DFT results

Ga4InAs3Sb2 (space group R3m) by r2SCAN+rVV10 -> N(E) within ~0.2 eV of EF 0.022 states/eV per atom
Y2Rh6Al3B (space group P-6m2) by DFT-LDA -> N(E) within ~0.4 eV of EF 0.429 states/eV per atom
Sn6V2Nb (space group C222) by SOGGA (remark: doubtful: it includes the strain energy of another functional's geometry) -> formation energy from the elements -0.08 eV atom⁻¹
Zr2NbCr3N6 (space group P3m1), on the lattice of Cr3NbTi2N6 by r2SCAN meta-GGA -> calculated band gap Eg 0.00 eV
ZrSi3 (space group Pm-3m) by r2SCAN meta-GGA -> N(E) within ~0.4 eV of EF 0.464 states/eV per atom, G_Hill 46.76 GPa, Young's modulus E in the Hill approximation 123.6 GPa, c11 163.3 GPa, c12 91.84 GPa, c13 97.59 GPa
B1 TiC, -1% uniaxial strain along [110] by LAK -> calculated band gap Eg 0.00 eV
SnSi4C (space group P3m1), -3% biaxial strain in the (0001) plane, other dimensions held by rev-vdW-DF2 -> N(E) within ~0.4 eV of EF 0.257 states/eV per atom, ΔE vs. the undeformed cell 16.86 meV/atom, average of the two in-plane principal stresses (tension taken as positive) -4.595 GPa
AlGa2In3P6 (space group Pm), at 6 GPa by GGA-PBEsol -> calculated minimum direct band gap 1.198 eV
AlTi3 (space group Pm-3n) by r2SCAN meta-GGA -> density ρ 4.252 g/cm3, mean nearest-neighbor separation 2.629 Å, a-axis lattice constant 5.108 Å, mean distance between the titanium site and the 14 closest atoms 2.968 Å; vs measured: AlTi3 (P63/mmc): density 4.2 g/cm³
OF2 (space group P4_2/mnm) by r2SCAN+D3(BJ) (remark: doubtful) -> mean atomic volume 13.0 Å^3/atom
ordered Sn0.5Si0.5O2 (space group P312), +3% biaxial strain in the (0001) plane by mBJ -> calculated minimum direct band gap 4.521 eV
Hf3SSe5 (space group P31m) by rev-vdW-DF2 -> electron effective mass m* 0.45 mₑ
Fe3B (space group I-42m) by GGA-PBEsol -> mean atomic volume 9.2 Å^3/atom
HfZrAg (space group I4mm) by PET-MAD-S 1.6 (machine-learned potential) -> formation energy from the elements -0.11 eV atom⁻¹
Ni2Ge (space group P-62m), +2% biaxial strain in the (0001) plane, other dimensions held by GGA-PBEsol -> calculated band gap Eg 0.00 eV
In2NiIr2Nb3Mg (space group Amm2), on the lattice of MgZr3Ir2NiIn2 by HSE06 hybrid DFT -> calculated band gap Eg 0.00 eV
HfPo (space group P6_3/mmc) by r2SCAN+rVV10 -> N(E) within ~0.2 eV of EF 0.302 states/eV per atom, average vF 2.403 10⁵ m/s
WTa2Ge2 (space group P4/mbm) by HSEsol -> N(E) within ~0.2 eV of EF 0.394 states/eV per atom
CrZr4N5 (space group R-3m), +1.2% uniaxial strain along [0001] by PBEsol+DMFT -> max. long-lived d moment (PM state) 2.099 μ_B, maximum instantaneous local moment of a d shell 2.556 μ_B
Co4ZnMgS8 (space group F-43m), -2% biaxial strain in the (111) plane by GW (G0W0 from r2SCAN) -> calculated minimum direct band gap 1.484 eV
Ba3Sr2PbO6 (space group C2) by r2SCAN meta-GGA -> electron effective mass m* 0.69 mₑ
WRu6 (space group C2/m), on the lattice of WMo6 by r2SCAN meta-GGA -> mean nearest-neighbor separation 2.656 Å, mean distance between the ruthenium site and the 8 closest atoms 2.752 Å
ramsdellite TiO2 (space group Pnma), -1% biaxial strain in the (100) plane by GGA-PBEsol -> mean atomic volume 11.2 Å^3/atom; vs measured: unstrained TiO2 (Pnma): volume 11.43 Å³/atom (diffraction)
RbTe (space group P-62m), at 0.5 GPa by AM05 -> mean atomic volume 46.1 Å^3/atom